Computed values

trigonal Cd2CsRbAs2 (P-3m1) / HSE06 hybrid DFT / calculated direct band gap: 0.397 eV / direction-averaged hole mass mh (harmonic mean): 0.071 m_0 / G_Hill: 17.51 GPa / Young's modulus (Voigt–Reuss–Hill average): 43.15 GPa / second-order elastic constant C11: 75.79 GPa / second-order elastic constant C12: 27.05 GPa
CaLiAs (I4/mmm) / WC / ΔHf: -1.0 eV/atom
orthorhombic arsenic trisulfide (Pnma) / PBEsol+D3(BJ) (remark: doubtful: it includes the strain energy of another functional's geometry) / ΔHf: -0.2 eV/atom; vs measured: As2S3 (amorphous): formation enthalpy -66.9 kJ/mol (298.15 K)
Zr2BiSb (R3m), -2.25% uniaxial strain along [0001] / HISS / calculated bandgap energy: 0.0 eV
tetragonal YNbO4 (I41/a), +0.75% uniaxial strain along [001] / r2SCAN meta-GGA / strain energy: 0.408 meV atom⁻¹ / applied uniaxial stress (σ > 0 for tension): 1.409 GPa
hexagonal TiHf5S6 (P-62m), biaxially strained by +2% in the (0001) plane / r2SCAN meta-GGA / a: 5.970 Å / cell parameter along the c axis: 6.709 Å / density: 9.084 g/cc / average nearest-neighbor distance: 2.588 Å / minimum first-shell coordination distance d_min of S: 2.573 Å / longest S–X distance (X = first-shell neighbor): 2.624 Å
tetragonal Bi2Ca3Ba2O2 (P-4m2) / DFT (PBEsol) / V/N: 28 Å^3/atom
hexagonal PtZr6Si2 (P-62m) / DFT (PBEsol) (remark: without LO-TO splitting) / highest Γ-point phonon frequency: 314 cm-1
orthorhombic AlGaInAs3 (Pmm2) / PET-OMat-S (machine-learned potential) (remark: without LO-TO splitting) / highest Γ-point phonon frequency: 347 cm-1
PtSb2 (Fm-3m) / r2SCAN meta-GGA / lowest optical phonon frequency at Γ (imaginary shown as negative): 105.1 cm-1 / electron-phonon mass enhancement parameter λ: 0.350 / electron mean free path (EMFP) at 300 K: 11.77 nm
orthorhombic magnesium silicon nitride (Pna21), -1.2% uniaxial strain parallel to [100] / r2SCAN meta-GGA / static dielectric constant: 8; vs measured: unstrained MgSiN2 (Pna21): static permittivity 10 (powder)
tetragonal Bi3O4Br (P4/mmm) / r2SCAN+D4 / static dielectric constant: 36
cubic Ag2HfMg (Fm-3m) / DFT (PBEsol) / second-order elastic constant C44: 65.82 GPa / ν (Hill average): 0.340 / longitudinal sound speed in the polycrystalline material: 4.105 km s⁻¹ / vt (polycrystal): 2.023 km s⁻¹ / Debye temperature from elastic wave velocities: 257.5 K
tetragonal V2ZrScP2 (I4mm) / PET-OMAD-S (machine-learned potential) / V/N: 15 Å^3/atom
Au4Ag2ZnCd (I4/mmm) / TM (remark: doubtful: the cell and its end members may not have kept one structure) / excess enthalpy over a mechanical mixture of P4/mmm Au2AgZn and P4/mmm Au2AgCd: 20.91 meV atom⁻¹
Sr2Se3 (I41md), at 3 GPa / HSE06 hybrid DFT / a: 5.793 Å / cell parameter along the c axis: 15.78 Å / density: 5.169 g/cc / average nearest-neighbor distance: 2.756 Å / minimum first-shell coordination distance d_min of Se: 2.380 Å / longest Se–X distance (X = first-shell neighbor): 3.158 Å
monoclinic BiSbSTeSe (Cm), biaxially strained by -1% in the (100) plane / r2SCAN+D3(BJ) / strain energy: 1.477 meV atom⁻¹ / mean in-plane normal stress in the tension-positive convention: -0.816 GPa
KTlPbI4 (Cm) / N12 / electron effective mass: 0.42 m_0
trigonal SnPb2STe2 (P3m1) / r2SCAN meta-GGA / lowest optical phonon frequency at Γ (imaginary shown as negative): 15.00 cm-1
CsMg2Cd2P3 (P4mm) / r2SCAN meta-GGA (remark: without LO-TO splitting) / highest Γ-point phonon frequency: 355 cm-1
trigonal PbCaSeO6 (P312) / r2SCAN+rVV10 / ΔHf: -1.4 eV/atom
rhombohedral tantalum diselenide (R-3m), +3% equibiaxial strain in (0001), other strain components zero / r2SCAN+D3(BJ) (remark: without LO-TO splitting) / highest Γ-point phonon frequency: 254 cm-1
monoclinic Au3SrBa2O6 (C2/m) / r2SCAN+D3(BJ)-ATM / density of states within about 0.4 eV of the Fermi energy: 1.110 states/eV per atom / excess enthalpy over a mechanical mixture of R-3m BaAuO2 and R-3m SrAuO2: 1.506 meV atom⁻¹
trigonal Co2TiP2 (P-3m1) / HSE06 hybrid DFT / calculated bandgap energy: 0.0 eV
tetragonal Al2S2Se (I41md) / TASK / direction-averaged hole mass mh (harmonic mean): 2.255 m_0
rhombohedral V2GeO (R3m) / DFT-LDA / density of states within about 0.2 eV of the Fermi energy: 1.086 states/eV per atom / average Fermi velocity: 1.737 10⁵ m/s
cubic barium hexafluoropalladate (Fm-3m) / r2SCAN meta-GGA / density: 3.314 g/cc / average nearest-neighbor distance: 1.993 Å / a: 8.950 Å / mean bond length between the Ba site and its 6 nearest neighbours: 2.564 Å
tetragonal AgLiCl2 (I-42d) / r2SCAN+D3(BJ) / V/N: 23 Å^3/atom
monoclinic Mg2Cd2SeS3 (C2) / PET-MAD-S 1.6 (machine-learned potential) / ΔHf: -1.2 eV/atom
NbSiP (P4/nmm), +3% shear strain between [001] and [110] / OFR2 / density of states within about 0.2 eV of the Fermi energy: 0.205 states/eV per atom / strain energy: 1.729 meV atom⁻¹ / shear stress: 1.673 GPa
Mg3CdO4 (Imm2) / MACE-MPA-0 (machine-learned potential) / lowest optical phonon frequency at Γ (imaginary shown as negative): 114.1 cm-1
trigonal silver gallium selenide (P3m1) / HSE06 hybrid DFT / calculated bandgap energy: 0.0 eV; vs measured: AgGaSe2 (chalcopyrite, I-42d): band gap 1.8 eV (298 K)